Calculated properties

tetragonal MnCoCd2 in #123 | DFT-HSE06 | total magnetic moment per atom: 1.53 Bohr magnetons per atom
rhombohedral In4NPSb2 in #160 | DFT-r2SCAN | mean atomic volume: 27.5 A^3/atom
rhombohedral In4GaN5 in #166 | DFT-r2SCAN (remark: doubtful) | hole effective mass (harmonic mean over directions): 0.617 m_e
orthorhombic Fe2CoPt2Ni3 in #47, at 8 GPa | DFT-PBEsol | total magnetic moment per atom: 1.28 Bohr magnetons per atom
tetragonal Ge2ZrSnO6 in #123 | DFT-HSE06 | theoretical density: 5.634 g/cm^3 | nearest-neighbor distance averaged over all atoms: 2.174 Å | lattice constant a: 4.064 Å | length of lattice vector c: 8.053 Å | mean bond length between the Ge site and its 12 nearest neighbours: 2.865 Å
trigonal CdMg3Zn4Se8 in #156 | DFT-HSE06 | theoretical smallest direct gap: 2.206 eV
trigonal Ga2AlN3 in #156, +2% biaxial strain in the (0001) plane, other dimensions held | GW (G0W0@HSE06) | theoretical electronic band gap: 4.12 eV; vs lab value: Ga2AlN3 (alloy, P63mc): band gap = 4.09 eV (film, photoluminescence peak)
orthorhombic NaP3O4Br2 in #38 | DFT-HSE06 | me*: 0.40 m_e
orthorhombic C8H10 in #61 | r²SCAN+D3(BJ) | theoretical smallest direct gap: 6.017 eV
tetragonal ScHf4Tl5 in #123 | PET-OMat-S (machine-learned potential) | bulk modulus B: 82 GPa
trigonal Ba2NiZn3Si2 in #156 | DFT-r2SCAN | bulk modulus B: 55 GPa
trigonal titania (TiO2) in #152 | DFT-PBEsol | mean atomic volume: 19.6 A^3/atom; vs lab value: TiO2 (P42/mnm): volume = 10.40 Å³/atom (diffraction)
rhombohedral Nb4WSe10 in #160 | r²SCAN+rVV10 | DOS near EF (about ±0.4 eV): 0.579 states/eV per atom
trigonal NaBaVF6 in #149 | DFT (LDA) (remark: doubtful: it includes the strain energy of another functional's geometry) | E_form: -3.38 eV atom⁻¹
NbSn3S5Se3 in Cm, at 1 GPa | PET-MAD-S 1.6 (machine-learned potential) | mean atomic volume: 24.3 A^3/atom
rhombohedral LiBaCa3B3N6 in #166 | PET-MAD-S 1.6 (machine-learned potential) | E_form: -1.34 eV atom⁻¹
TiNiSi-type MnCoSi, +1% uniaxial strain along [010] | PBEsol+DMFT | largest local d moment surviving at long times in the paramagnet: 2.960 μ_B | maximum short-time (τ = 0) d-shell moment: 3.246 μ_B
tetragonal V2MnRu3 in #123 | PBEsol+DMFT (remark: not the ground state) | largest local d moment surviving at long times in the paramagnet: 3.598 μ_B | maximum short-time (τ = 0) d-shell moment: 3.762 μ_B
CrWB8 in Pmn21, at 12 GPa | rSCAN | DOS near EF (about ±0.4 eV): 0.098 states/eV per atom
tetragonal Ru2NiAl2 in #107 | DFT-r2SCAN | E_form: -0.46 eV atom⁻¹
B3 beryllium telluride | GLLB-SC | hole effective mass (harmonic mean over directions): 0.297 m_e
monoclinic NbPdNi2Si4 in #6, on the lattice of HfPdNi2Si4 | DFT-r2SCAN | reflectivity R(λ = 589 nm): 50.45 % | n(589 nm): 3.417 | extinction coefficient k at 589 nm: 2.842 | n(193 nm): 1.986 | extinction coefficient k at 193 nm: 2.539
B19 WIr in #51, -1.2% uniaxial strain along [001] | DFT-HSE06 | DOS near EF (about ±0.2 eV): 0.469 states/eV per atom | mean magnitude of the group velocity on the Fermi surface: 6.616 10⁵ m/s | strain energy Es: 4.051 meV atom⁻¹ | uniaxial stress (tension positive): -7.355 GPa
trigonal W2Mo2CrN5 in #156, -1.5% uniaxial strain along [0001] | GAM | DOS near EF (about ±0.2 eV): 0.696 states/eV per atom | strain energy Es: 4.288 meV atom⁻¹ | uniaxial stress (tension positive): -8.947 GPa
trigonal PbCdSeTe in #156 | DFT-r2SCAN | E_form: -0.48 eV atom⁻¹
Ru3Ni in Imm2 | SevenNet-0 (machine-learned potential) | GH: 43.32 GPa | aggregate Young's modulus Y (VRH): 123.3 GPa | Poisson's ratio from the Hill-averaged bulk and shear moduli: 0.423 | aggregate compressional wave velocity VP: 5.346 km s⁻¹ | S-wave velocity of the polycrystalline material: 1.954 km s⁻¹ | ΘD (elastic): 279.2 K
triclinic C10H2F4O2S in #2 | HSEsol (remark: doubtful) | hole effective mass (harmonic mean over directions): 6.417 m_e
trigonal Sc3Cu3SeS5 in #157 | HISS | me*: 0.84 m_e
tetragonal Pd4Se in #114 | DFT-r2SCAN | DOS near EF (about ±0.4 eV): 0.499 states/eV per atom
rhombohedral Zr6W in #148 | optB88-vdW | DOS near EF (about ±0.2 eV): 1.251 states/eV per atom
orthorhombic CoPt6Fe5 in #65 | DFT-r2SCAN | total magnetic moment per atom: 1.68 Bohr magnetons per atom
monoclinic VNi2Te6 in #12, at 1.5 GPa | rVV10 | total magnetic moment per atom: 0.20 Bohr magnetons per atom